First-principles data

- HgZnSSe (space group R3m, rhombohedral): HSE06@PBE calculated lowest direct bandgap 1.049 eV
- VNbC2 (space group R-3m, rhombohedral): DFT-PBEsol DOS within ~0.2 eV of E_F 0.495 states/eV per atom
- IrPt3Si4 (space group Pm), +2.4% biaxial strain in the (010) plane, other dimensions held: DFT (LDA) calculated band-gap energy 0.00 eV
- Gd3CuSiS7 (space group P63): PBE+U cell length a 10.02 Å, c-axis length 5.734 Å [expt.: a = 9.946 Å (hexagonal)]
- karrooite (MgTi2O5) (space group Cmcm), at 9 GPa: DFT-PBEsol atomic volume 10.7 A^3/atom [expt.: MgTi2O5 (Cmcm) at ambient pressure: volume = 11.37 Å³/atom (diffraction)]
- MgAgAs-type ScAuSn, +3% strain along the [001] axis, no transverse cell relaxation: DFT-PBEsol (remark: without LO-TO splitting) highest-frequency Γ mode without LO–TO splitting 201 1/cm
- HfZrSi2 (space group P21/c), +3% uniaxial strain along [001]: DFT-r2SCAN DOS within ~0.4 eV of E_F 0.261 states/eV per atom
- Hg3Zn3STe5 (space group P3m1, trigonal): MACE-MPA-0+D3(BJ) (machine-learned potential) atomic volume 30.3 A^3/atom
- PbGe2SiO8 (space group C2): rSCAN calculated lowest direct bandgap 2.062 eV
- lead dibromide (space group P-3m1, trigonal): HSE06@PBE calculated band-gap energy 3.18 eV [expt.: PbBr2 (Pnma): band gap = 4.23 eV (from exciton spectrum)]
- MgSnS2 (space group P4/nmm, tetragonal), pressure: 6 GPa: GLLB-SC directionally averaged hole effective mass (harmonic mean) 0.726 m_e
- HfSnO2 (space group P321, trigonal): DFT-PBEsol enthalpy of formation -1.68 eV atom⁻¹
- Al4PAs3 (space group R3m, rhombohedral), biaxially strained by +3% in the (0001) plane, cell otherwise fixed: DFT-PBEsol minimum optical phonon frequency ω_min at the Γ point (imaginary modes negative) 61.04 1/cm, mean high-frequency relative permittivity 9.588, n_avg (long-wavelength limit, mean over directions) 3.096
- LaLuH6 (space group R-3m), on the lattice of LaCeH6: DFT-PBE avg. NN distance r_NN 2.269 Å, average distance from the Lu site to its 8 nearest neighbors 2.291 Å
- antimony triiodide, two-dimensional crystal, biaxial strain ε_∥ = +1.6%: DFT-r2SCAN strain energy per atom 1.722 meV per atom, average in-plane stress (tensile positive) 0.282 N/m
- SnSSe (space group C2/m, monoclinic), uniaxially strained by -2.25% along [010]: PBE+D3(BJ) cell length a 13.60 Å, cell length b 3.675 Å, c-axis length 6.522 Å, mass density 5.332 g cm⁻³, avg. NN distance r_NN 2.622 Å, min. Se–1NN distance 2.699 Å